Calculated properties

AlIn2P2Sb [I-4m2, #119], biaxially strained by +1.5% in the (001) plane, cell otherwise fixed
functional: DFT (PBE)
strain energy: 4.526 meV/atom
average in-plane normal stress (+ tensile, − compressive): 1.772 GPa

ordered PbZr0.5Ti0.5O3 [P4mm, #99]
functional: RPBE
E_form: -2.42 eV per atom

GeO2 [P1, #1]
functional: PW91
cell volume per atom: 19.4 A^3/atom
experimental value: GeO2 (P42/mnm): volume = 9.21 Å³/atom (diffraction)

MoW6 [Fmmm, #69], -2% isotropic strain within the (010) plane
functional: PET-OMat-S (machine-learned potential)
strain energy: 21.41 meV/atom
average in-plane normal stress (+ tensile, − compressive): -11.06 GPa

CrNbW2N4 [P3m1, #156], -2% isotropic strain within the (0001) plane
functional: r2SCAN meta-GGA
a-axis length: 2.784 Å
lattice parameter c: 22.69 Å
calculated density: 12.41 g/cm3
mean nearest-neighbour distance: 2.111 Å
shortest center-to-vertex distance in the Cr coordination polyhedron: 2.029 Å
longest Cr–neighbour distance in the first coordination sphere: 2.084 Å

SnAl2O5 [Cmcm, #63]
functional: r2SCAN meta-GGA
calculated minimum direct energy gap: 3.998 eV

AgIn4AuSn4 [C2]
functional: DFT (PBE)
density of states N(E) averaged over approximately EF ± 0.2 eV: 0.473 states/eV per atom

SnPbBi2O6 [Pmm2, #25]
functional: SCAN
cell volume per atom: 16.7 A^3/atom

Zn5SeTe4 [Imm2]
functional: r2SCAN meta-GGA
E_form: -0.61 eV per atom

soda niter (NaNO3), P = 4 GPa
functional: DFT (PBEsol)
lowest ω_opt(Γ) (< 0 if imaginary): 36.84 cm^-1

defect stannite Ga2ZnS4
functional: PBE+D4
cell volume per atom: 20.3 A^3/atom

Hf2Zr3C5 [R-3m], -0.5% biaxial strain in the (10-10) plane
functional: PET-OMat-S (machine-learned potential)
strain energy: 0.943 meV/atom
average in-plane normal stress (+ tensile, − compressive): -2.414 GPa